DFT results

* TiO2 [P42/mnm, #136], on the lattice of SnO2: PET-OMat-S (machine-learned potential) VRH shear modulus G 68.57 GPa, VRH Young's modulus 159.1 GPa, C11 119.1 GPa, C12 13.66 GPa, C13 77.37 GPa, C33 239.3 GPa; vs experiment: unstrained TiO2 (P42/mnm): shear modulus = 111.5 GPa (polycrystal, 298 K, density 4250 kg/m3, read from graph), C13 = 146 GPa; unstrained TiO2 (rutile, P42/mnm): Young's modulus = 283 GPa (ceramic), C11 = 273 GPa (single crystal, 293 K), C12 = 176.6 GPa, C33 = 483.95 GPa (single crystal, 298 K)
* CuPt-ordered Ga2PAs [R3m, #160]: MACE-MPA-0+D3(BJ) (machine-learned potential) VRH shear modulus G 40.63 GPa, VRH Young's modulus 104.4 GPa, C11 142.6 GPa, C12 53.99 GPa, C13 46.10 GPa, C33 149.2 GPa